Computed values

Zn₄RuMn [P4/mmm] / DFT (LDA) / volume 12.7 Å³ per atom
super-Cmcm InSb, +2.4% uniaxial strain along [001], other dimensions held / DFT-r2SCAN (remark: doubtful) / energy relative to the unstrained cell 1.964 meV/atom
Hf2ZrSe5S [Cm] / mBEEF / hole mass (harmonic mean over directions) 0.923 m_e / energy of mixing from Hf2ZrS6 and Hf2ZrSe6 in the Cm structure 1.404 meV/atom
Al₆AsN₅ [P31m] / r²SCAN+rVV10 / energy of mixing from AlN and AlAs in the P63mc structure 175.4 meV/atom
VInCaF₆ [P312], -1.5% uniaxial strain along [0001] / DFT-r2SCAN / magnetic moment 0.22 μB per atom
NbScO₄ [P2/c], on the lattice of AlNbO4 / HISS+SOC / calculated band gap 5.75 eV; vs lab value: unstrained NbScO4 (monoclinic wolframite-type, P2/c): band gap 4.8 eV (powder, UV-vis diffuse reflectance)
AuIrTi₄ [P4/mmm] / DFT-r2SCAN / density 9.944 g/cm³ / mean distance to the nearest neighbour 2.746 Å / lattice constant a 3.037 Å / lattice constant c 10.51 Å / mean distance from the Au site to its 12 nearest neighbours 2.908 Å
Rh₄RuFeTi₆ [I4/mmm] / DFT-HSE06 / volume 14.3 Å³ per atom